First-principles data

We ran rVV10 on OsS2Cl12 (#12) and found that its V/N is 25.8 Å³ per atom.
When Cs2ScAgF6 (Fm-3m) is calculated with PET-MAD-S 1.6 (machine-learned potential), the V/N is 18.1 Å³ per atom.
When ZnGa2GeO6 (#187) is calculated with DFT (PBEsol), the V/N is 10.8 Å³ per atom.
We ran r2SCAN meta-GGA on YLuN2 (#164) ((0001) biaxial strain, ε = -1.2%) and found that its V/N is 13.8 Å³ per atom.
We ran DFT (PBEsol) on Ta2Cr (#139) and found that its V/N is 15.5 Å³ per atom.
When Hf4Ni4BiSb3 (#25) is calculated with r2SCAN+rVV10, the V/N is 20.9 Å³ per atom.
We ran MACE-MPA-0 (machine-learned potential) on wurtzite-derived Mg2PN3 (uniaxial strain ε = -0.75% along [001]) and found that its V/N is 11.0 Å³ per atom. Measurements on unstrained Mg2PN3 (Cmc21) find a volume of 10.87 Å³/atom (diffraction).
We ran r2SCAN meta-GGA on Sn2Cu5S7 (C2) and found that its V/N is 19.5 Å³ per atom. When it is measured, the volume is 19.59 Å³/atom (293 K, diffraction).
When NiWAs2 (#194) is calculated with DFT-LDA, the V/N is 14.7 Å³ per atom.
We ran r2SCAN meta-GGA on Ta3MoC4 (#139) and found that its V/N is 10.9 Å³ per atom.
When CaCd (#227) is calculated with DFT (PBEsol), the V/N is 24.5 Å³ per atom.
We ran r2SCAN meta-GGA on CoPd3 (Pmmn) and found that its V/N is 14.3 Å³ per atom.